compound & space group & case & method & theoretical band gap E$_{g}$ [eV] & experiment \\
\hline
ScGaN2 & R-3m & - & DFT (PBEsol) & 1.35 & - \\
zinc-blende ZnO & - & +2.4% [110] uniaxial strain, lateral dimensions fixed & DFT (r2SCAN) & 1.08 & unstrained ZnO (zinc blende, F-43m): band gap 3.27 eV \\
PbSb2O6-type SrSb$_{2}$O$_{6}$ & - & - & PBE0@PBE & 5.46 & band gap 5.0 eV (powder, optical) \\
NaNCO & R3m & +2% biaxial strain in the (0001) plane, other dimensions held & HSE06@PBE & 5.89 & - \\
Al$_{2}$NiRh & P4/mmm, No. 123 & - & DFT (r2SCAN) & 0.00 & - \\
Ta2GeSi3 & P4mm & on the lattice of W2GeSi3 & DFT (PBEsol) & 0.00 & unstrained TaGe0.5Si1.5 (alloy): band gap 0 eV (metallic, no gap) \\
Ti$_{2}$ZrWN$_{2}$ & Amm2, No. 38 & - & DFT (r2SCAN) & 0.00 & - \\
AuLi$_{2}$Ge & F$\bar{4}$3m, No. 216 & - & DFT (PBEsol) & 0.00 & - \\
rhombohedral Al$_{4}$C$_{3}$ & - & - & PBE+D3(BJ) & 1.40 & band gap 2.0 eV (approximate value) \\
Al$_{2}$GaBN$_{4}$ & I$\bar{4}$2m, No. 121 & (100) plane strained biaxially by -0.8% & HSE06@PBE & 4.29 & - \\
AgIn3 & P-3m1 & - & DFT (r2SCAN) & 0.00 & - \\
Zn$_{2}$HgS$_{2}$Te & P3m1, No. 156 & - & hybrid DFT (HSE06) & 0.79 & - \\
rutile SnO$_{2}$ & P4$_{2}$/mnm, No. 136 & - & AM05 & 0.68 & band gap 3.6 eV (n-type) \\
Ru$_{2}$NbAl & P4/mmm, No. 123 & - & DFT (r2SCAN) & 0.00 & - \\
B1 MgSe & - & - & HSE06@PBE & 2.71 & MgSe (zinc blende, F-43m): band gap 4.05 eV (300 K) \\
A15 AlMo$_{3}$ & - & pressurized to 12 GPa & DFT (LDA) & 0.00 & AlMo3 (A15, Pm-3n) at ambient pressure: band gap 0 eV (a metal, no gap) \\
scheelite-type NaO$_{4}$I & - & - & PBE0@PBE & 4.66 & - \\
γ-CuI & - & - & B3LYP & 3.07 & band gap 2.95 eV \\
In$_{2}$Au & Fm$\bar{3}$m, No. 225 & (111) plane strained biaxially by +2% & DFT (PBEsol) & 0.00 & unstrained In2Au (Fm-3m): band gap 0 eV (a metal, no gap) \\
AlGa$_{2}$N$_{3}$ & P3m1, No. 156 & (0001) plane strained biaxially by +3%, remaining dimensions unchanged & DFT (PBEsol) & 1.85 & AlGa2N3 (alloy, P63mc): band gap 4.09 eV (film, photoluminescence peak) \\
half-Heusler PdScSb & - & - & hybrid DFT (HSE06) & 0.50 & band gap 0.23 eV \\
Cd$_{2}$SrAs$_{2}$ & P$\bar{3}$m1, No. 164 & - & HSE06@PBE & 0.91 & - \\
zinc-blende SiGe & F$\bar{4}$3m, No. 216 & (001) plane strained biaxially by -2.4%, remaining dimensions unchanged & B3LYP & 1.60 & Si0.5Ge0.5 (alloy, amorphous): optical gap 1.43 eV (film, hydrogenated a-Si,Ge:H, about 50 at.% Ge, magnetron sputtered, Tauc plot) \\
Al$_{3}$BN$_{2}$P$_{2}$ & P$\bar{4}$m2, No. 115 & +2.4% [001] uniaxial strain, lateral dimensions fixed & hybrid DFT (HSE06) & 0.98 & - \\